Simulation summary

## (100) La$_2$Fe$_2$O$_3$S$_2$ surface (I4/mmm), 5.9 Å thick film
hybrid DFT (HSE06) results
magnetic moment per atom: 0.8 μ_B/atom

## CoFCl (P2$_1$/m), ultrathin sheet, 2-layer slab
r²SCAN+rVV10 results
magnetic moment per atom: 1.0 μ_B/atom

## MgLa$_3$AlS$_7$ (P6$_3$), substitutional Cl on the S site (site 3 of 3), 1/14 substitution
optB88-vdW results
remark: doubtful
total spin moment m$_s$ of the cell: 0.035 Bohr magnetons
largest single-site spin moment (m$_{max}$): 0.006 Bohr magnetons

## Mo$_4$AlGeC$_2$ (P$\bar{6}$m2), substitutional Ga on the Ge site, 1/4 substitution
PET-MAD-S 1.6 (machine-learned potential) results
energy of substitution: -0.2 eV

## (100) Co$_3$Ni surface (Pmmn), 4.0 Å thick film
PBEsol+SOC results
surface energy: 2.5 J/m²

## Zr$_8$PdPt$_7$Sn$_2$Ge$_2$Si$_4$ (Cm)
hybrid DFT (HSE06) results
ρ$_{calc}$: 9.528 g/cc
mean nearest-neighbour (NN) spacing: 2.626 Å
a-axis lattice constant: 15.11 Å
length of lattice vector b: 8.726 Å
length of lattice vector c: 8.726 Å
lattice angle β of the conventional cell: 125.2 °

## A15 niobium-tin (Pm$\bar{3}$n), substitutional Sr on the Nb site, 1/24 substitution
BLYP results
electronic density of states near the Fermi level (within about 0.4 eV): 1.090 states/eV per atom

## Sr$_3$LaPd$_4$ (P4/mmm), neutral native Sr interstitial, pure-element reservoirs, 32-atom supercell
vdW-DF2 results
remark: doubtful: it includes the strain energy of another functional's geometry
energy of formation: 4.9 eV

## rhombohedral RbLaTl2I6 (R3, #146), V_Tl^0 defect (site 2 of 2), supercell of 30 atoms
DFT (r2SCAN) results
calculated largest energy gap near the Fermi level: 3.033 eV
calculated E$_{gap}$ (HOMO-LUMO): 0.000 eV

## Ba10Bi4O3 (I4/mmm)
vdW-DF3-opt2 results
electronic density of states near the Fermi level (within about 0.4 eV): 0.506 states/eV per atom

## Rb$_2$Na$_2$Cd$_2$Te$_3$Se (Pm)
DFT-PBEsol results
volume: 34 A^3/atom

## YScPd$_2$ (Fm$\bar{3}$m)
vdW-DF3-opt1 results
remark: doubtful: it includes the strain energy of another functional's geometry
ΔE$_f$: -0.9 eV/atom

## Heusler LiNi$_2$Ge (Fm$\bar{3}$m), neutral Ge vacancy, 32-atom host supercell
rev-vdW-DF2 results
electronic density of states near the Fermi level (within about 0.4 eV): 0.572 states/eV per atom

## NbO (niobium monoxide) (Pm$\bar{3}$m)
hybrid DFT (HSE06) results
electronic density of states near the Fermi level (within about 0.4 eV): 0.262 states/eV per atom

## Mg$_4$Rh$_7$As$_6$ (Im$\bar{3}$m), neutral As vacancy, 34-atom host supercell
OFR2 results
electronic density of states near the Fermi level (within about 0.4 eV): 0.361 states/eV per atom

## CaCu$_3$O$_4$ (Cmmm), substitutional Sb on the Ca site, 1/4 substitution
BEEF-vdW results
remark: doubtful: the moment doesn't fit the electron count, so bands are partly filled on this k-mesh
total spin moment m$_s$ of the cell: 1.35 Bohr magnetons
largest single-site spin moment (m$_{max}$): 0.295 Bohr magnetons

## HfPtGe (P$\bar{6}$2m)
hybrid DFT (HSE06) results
remark: doubtful: it includes the strain energy of another functional's geometry
ΔE$_f$: -1.0 eV/atom

## LaSc$_2$Al$_2$ (P4/mbm)
hybrid DFT (HSE06) results
remark: doubtful: it includes the strain energy of another functional's geometry
ΔE$_f$: -0.4 eV/atom

## MgIrO$_4$ (P2$_1$/c)
DFT (r2SCAN) results
electronic density of states near the Fermi level (within about 0.4 eV): 0.639 states/eV per atom

## TaRhCu$_4$ (F$\bar{4}$3m), substitutional Pd on the Cu site, Pd doping level: 3.12%
DFT (r2SCAN) results
a-axis lattice constant: 6.724 Å
average nearest-neighbor distance at the 6-coordinate dopant site: 2.433 Å
change in average atomic volume: 0.758 %

## (110) V$_4$W$_5$ surface (I4/mmm), 13.0 Å thick film
PET-OMat-S (machine-learned potential) results
surface energy: 2.9 J/m²

## SrAgIn (P-62m)
EV93 results
electronic density of states near the Fermi level (within about 0.2 eV): 0.596 states/eV per atom

## alpha-PbO2-type manganese(II) fluoride
DFT (r2SCAN) results
largest single-site spin moment (m$_{max}$): 4.391 Bohr magnetons
expt.: MnF2 (P42/mnm): ordered moment 5.04 μB (for Mn, the spin part alone, by magnetic x-ray diffraction)

## Mg$_2$BiPO$_6$ (Cmcm), substitutional As on the P site, 1/4 substitution
DD-r²SCANH results
calculated largest energy gap near the Fermi level: 6.473 eV
calculated E$_{gap}$ (HOMO-LUMO): 6.473 eV

## Rh$_4$PtAl$_5$ (P4/mmm), neutral Al vacancy (site 2 of 3), pure-element reservoirs, 40-atom supercell
DFT (r2SCAN) results
energy of formation: 1.9 eV

## ScNbGe (I4/mmm), (001) surface, 22.2 Å film
DFT-PBEsol results
electronic density of states near the Fermi level (within about 0.2 eV): 0.909 states/eV per atom

## Sr2OsH6 (Fm-3m), (110) surface, 10.7 Å film
TASK results
calculated smallest direct gap: 3.144 eV

## Nb$_2$TiSiC$_4$ (P3m1), neutral C vacancy (next to 4 Nb), 32-atom host supercell
DFT-PBEsol results
electronic density of states near the Fermi level (within about 0.4 eV): 0.346 states/eV per atom

## A-site-ordered perovskite YMn3Al4O12
SevenNet-0 (machine-learned potential) results
remark: not the ground state
volume: 10 A^3/atom

## K$_3$LaBr$_6$ (R$\bar{3}$), substitutional Na on the K site (site 1 of 2), 1/12 substitution
AM05 results
remark: doubtful: it includes the strain energy of another functional's geometry
energy of substitution: 0.6 eV

## Ca$_4$SeTe$_3$ (Cmmm), substitutional P on the Te site (site 2 of 2), P doping level: 16.7%
DFT (r2SCAN) results
a-axis lattice constant: 8.780 Å
length of lattice vector b: 12.40 Å
length of lattice vector c: 4.377 Å
average nearest-neighbor distance at the 6-coordinate dopant site: 2.964 Å
change in average atomic volume: -3.503 %

## AlNbC2 (R-3m), (10-10) surface, 9.0 Å film
HISS results
electronic density of states near the Fermi level (within about 0.2 eV): 0.229 states/eV per atom